First-principles data

wurtzite InN in P63mc (-0.8% uniaxial strain along [11-20]) was studied in vdW-DF2 (remark: without LO-TO splitting), where its ω_max(Γ) equals 506 1/cm. In the lab, InN (F-43m) shows a highest zone-centre phonon of 457 cm⁻¹ (film, Raman scattering).

Within r2SCAN, monoclinic HfCs2Cl2I4 in C2/m, #12 is found to have a formation energy of -1.84 eV/atom.

trigonal magnesium cadmium tin sulfide (MgCdSnS3) in P3m1, #156 was studied in HSE06, where its lattice parameter a equals 3.881 angstrom, its c equals 9.604 angstrom, its mass density equals 4.661 g/cc, its mean nearest-neighbor separation equals 2.714 angstrom, its shortest bond length from Mg to its first coordination sphere equals 2.647 angstrom and its d_max from Mg to its first coordination shell equals 2.667 angstrom.

Within PBEsol, monoclinic AuCsTeSe2 in C2/c, #15 is found to have an electron effective mass m* of 0.25 m₀.

Within BEEF-vdW, Y2La2O in P4/mmm is found to have a formation energy of -1.10 eV/atom.

tetragonal B2PAs in P-4m2, #115 (ε_biax = -0.75% in the (100) plane) was studied in optB86b-vdW, where its strain energy equals 1.785 meV atom⁻¹ and its mean biaxial stress (tension positive) equals -2.964 GPa.

tetragonal BaSiN2 in I-42d, #122 (ε_biax = +2.4% in the (110) plane, all other strains zero) was studied in RS-DDH, where its calculated bandgap equals 3.42 eV. Measurements on unstrained BaSiN2 (Cmce) find an optical gap of 4.1 eV (roughly, at an unstated temperature).

Within PET-OMat-S (machine-learned potential), orthorhombic yttrium nickel silicide (YNi3Si2) in Cmmm, #65 (remark: without LO-TO splitting) is found to have an ω_max(Γ) of 447 1/cm.

Within rev-vdW-DF2, hexagonal titanium telluride (Ti2Te) in P6_3/mmc, #194 is found to have a mean atomic volume of 20.4 A^3/atom.

trigonal PdAuPtSn2 intermetallic in P3m1, #156 (in the unit cell of PdAuNiSn2) was studied in r2SCAN (remark: without LO-TO splitting), where its ω_max(Γ) equals 221 1/cm.

monoclinic AuNaRb3ICl2 in Pm, #6 was studied in PBEsol, where its θD from elastic constants equals 131.7 K.

Within optB86b-vdW, Fe2Zn2OSe3 in C222 is found to have a net magnetic moment μ of 0.00 μB per atom.

Bi2WO6 in Aea2 (-2.25% uniaxial strain along [010], other dimensions held) was studied in r2SCAN, where its strain energy equals 2.432 meV atom⁻¹ and its uniaxial stress (tension positive) equals -2.547 GPa.

monoclinic Ru2Ta2CN in Pm, #6 was studied in vdW-DF2, where its average DOS within approximately ±0.2 eV of the Fermi level equals 0.568 states/eV per atom.

Within r²SCAN+D3(BJ), monoclinic palladium platinum sulfide (PdPtS4) in P2/m, #10 is found to have a mean atomic volume of 18.2 A^3/atom.

Within r2SCAN, monoclinic ScSbSe3 in P2_1/m, #11 is found to have a GH of 14.19 GPa, a polycrystalline Young's modulus (Hill) of 35.26 GPa, a highest zone-center phonon frequency of the computed cell of 283.9 1/cm, a Poisson's ratio (Voigt–Reuss–Hill average) of 0.242, an isotropic aggregate VP of 2.985 km s⁻¹ and an aggregate shear-wave velocity VS of 1.740 km s⁻¹.